Calculated properties

Compound  Space group  measured  Functional  Remark  Bulk elastic modulus [GPa]
chalcopyrite Ga2PAs  -  -  GFN1-xTB (tight binding)  -  64
monoclinic CoNi5Cu2  Pm  -  PET-OMat-S (machine-learned potential)  -  187
rhombohedral IrCo2Ni2Al5  R3m  -  SevenNet-l3i5 (machine-learned potential)  -  179
Si3GeSn2  P3m1  -  PET-OMAD-S (machine-learned potential)  -  62
orthorhombic Fe2PtPd  Pmmm  -  DFT-PBEsol  -  213
monoclinic Pd2Pt2GeSi3  Pm  -  PET-MAD-S 1.6 (machine-learned potential)  -  156
tetragonal Hf2TaC3  I4/mmm  -  SevenNet-0 (machine-learned potential)  -  283
monoclinic FeCoNi  C2/m  FeCoNi (alloy, Fm-3m): bulk modulus = 177 GPa (from single-crystal sound velocities)  MEAM (force field)  -  202
HfTiS4  Pc  -  DFT-PBE  -  74
orthorhombic IrCoPd2As2  Pmn2_1  -  DFT-PBE  -  170
Sc3In5BAl3N12  P31m  -  PET-OMat-S (machine-learned potential)  -  146
orthorhombic MgCdHgTe3  Imm2  -  PET-OMAD-S (machine-learned potential)  -  37
orthorhombic InGaAlAs3  Imm2  -  PET-OMAD-S+D3(BJ) (machine-learned potential)  -  66
Hf2ZrWO8  P-4m2  -  PET-OMat-S (machine-learned potential)  -  186
Cd2ZnSeTe2  Imm2  -  Stillinger-Weber (force field)  -  51
hexagonal CaMg9FeCo  P-6m2  -  MACE-MPA-0 (machine-learned potential)  -  35
hexagonal MgZnSe2  P6_3mc  -  MACE-MPA-0 (machine-learned potential)  -  50
LuAl3  P63/mmc  -  DFT-r2SCAN  -  80
orthorhombic AgCuAl  Imm2  -  DFT-PBEsol  -  129
B4PN3  P-43m  -  PET-OMAD-S (machine-learned potential)  -  280
cubic Sn3Si5  P-43m  -  SevenNet-l3i5 (machine-learned potential)  -  53
Ge3Si7  Imm2  -  PET-OMat-S (machine-learned potential)  -  77
tetragonal barium iron niobate  P4/mmm  -  MACE-MPA-0 (machine-learned potential)  not the ground state  138
Ge3ZnO4  Cmmm  -  MACE-MPA-0 (machine-learned potential)  -  159
CdAl2  Immm  -  RPBE  doubtful: it relaxed to a cell whose proportions differ from the given one's by over 8%  55
monoclinic Y4HfTi2SnO14  C2/m  -  MACE-MPA-0 (machine-learned potential)  -  190
cubic Sr4H7F  P-43m  -  PET-MAD-S 1.6 (machine-learned potential)  -  39
TlInHf2O6  Amm2  -  MACE-MPA-0 (machine-learned potential)  -  49
cubic rubidium cadmium bromide  Pm-3m  -  PET-OMat-S (machine-learned potential)  -  25
monoclinic manganese pyrovanadate  C2/m  -  DFT-r2SCAN  -  116
monoclinic PdNiSi2  P2_1  -  MACE-MPA-0 (machine-learned potential)  -  162
orthorhombic Mg2CdZnO4  Amm2  -  DFT-r2SCAN  -  115